Simulation summary

* Ga3 In1 S2 Se2 [No. 156], +3.6% biaxial strain in the (10-10) plane: PBE+D3(BJ) c-axis length 16.46 Å, ρ_calc 4.427 g/cm³, average distance from each atom to its closest neighbor 2.454 Å, min. S–1NN distance 2.382 Å, longest S–neighbour distance in the first coordination sphere 2.522 Å, strain component in the direction normal to (101̄0) -1.262 %
* Ag4 Na4 S1 Se2 Te1 [No. 107], +0.8% uniaxial strain along [100]: DFT-LDA c-axis length 14.16 Å, ρ_calc 5.644 g/cm³, average distance from each atom to its closest neighbor 2.767 Å, min. Ag–1NN distance 2.647 Å, longest Ag–neighbour distance in the first coordination sphere 3.272 Å, mean lateral strain ε_lat -0.257 %
* Mg1 O2 Zn1 [No. 166], +1% uniaxial strain along [11-20]: DFT (PBEsol) c-axis length 29.29 Å, ρ_calc 5.266 g/cm³, average distance from each atom to its closest neighbor 2.106 Å, min. Zn–1NN distance 2.123 Å, longest Zn–neighbour distance in the first coordination sphere 2.152 Å, mean lateral strain ε_lat -0.258 %
* Al2 La1 O6 Y1 [No. 155], -0.75% biaxial strain in the (10-10) plane: DFT (PBE) c-axis length 12.91 Å, ρ_calc 5.866 g/cm³, average distance from each atom to its closest neighbor 1.994 Å, min. La–1NN distance 2.395 Å, longest La–neighbour distance in the first coordination sphere 2.413 Å, strain component in the direction normal to (101̄0) 0.490 %
* Bi1 Cu1 O1 Se1 [No. 129], -0.8% uniaxial strain along [100]: DFT (PBE) c-axis length 9.107 Å, ρ_calc 8.647 g/cm³, average distance from each atom to its closest neighbor 2.431 Å, min. Se–1NN distance 2.521 Å, longest Se–neighbour distance in the first coordination sphere 2.528 Å [expt.: unstrained Bi1 Cu1 O1 Se1 (P4/nmm): a = 3.927, c = 8.926 Å (powder XRD); unstrained Bi1 Cu1 O1 Se1 (ZrCuSiAs type, P4/nmm): density 8.9 g/cm³ (298 K, theoretical density from lattice parameters)]
* Lu1 Nb1 O8 Si2 [No. 119], +1.2% biaxial strain in the (100) plane: DFT (PBEsol) c-axis length 5.998 Å, ρ_calc 5.726 g/cm³, average distance from each atom to its closest neighbor 1.719 Å, min. O–1NN distance 1.636 Å, longest O–neighbour distance in the first coordination sphere 1.650 Å, strain component in the direction normal to (100) -0.595 %
* copper(II) iodide [No. 123]: PBE+D3(BJ) (remark: doubtful) c-axis length 4.170 Å
* Cu1 O2 Sn1 [No. 99], +4.5% uniaxial strain along [001]: PBE+D3(BJ) (remark: doubtful) c-axis length 4.242 Å
* alpha-quartz-type GaAsO4 [P3121], -0.8% biaxial strain in the (10-10) plane: DFT (PBEsol) c-axis length 11.40 Å, ρ_calc 4.207 g/cm³, average distance from each atom to its closest neighbor 1.728 Å, min. O–1NN distance 1.705 Å, longest O–neighbour distance in the first coordination sphere 1.843 Å, strain component in the direction normal to (101̄0) 0.715 % [expt.: unstrained GaAsO4 (P3121): a = 4.997, c = 11.386 Å (experimental value quoted from Cambon et al.); unstrained GaAsO4 (hexagonal, P3121): density 4.2 g/cm³]
* Ge5 Si4 Sn1 [No. 82], -1% uniaxial strain along [100]: r2SCAN meta-GGA c-axis length 5.672 Å, ρ_calc 4.399 g/cm³, average distance from each atom to its closest neighbor 2.418 Å, min. Sn–1NN distance 2.611 Å, longest Sn–neighbour distance in the first coordination sphere 2.615 Å, mean lateral strain ε_lat 0.247 %
* Ba2 Hf3 O9 Sr1 [No. 123]: DFT (PBE) (remark: doubtful) c-axis length 12.56 Å
* C2 N1 Nb1 Ti2 [No. 107], -3% uniaxial strain along [100]: DFT (PBEsol) c-axis length 13.02 Å, ρ_calc 6.295 g/cm³, average distance from each atom to its closest neighbor 2.115 Å, min. N–1NN distance 2.111 Å, longest N–neighbour distance in the first coordination sphere 2.228 Å, mean lateral strain ε_lat 0.721 %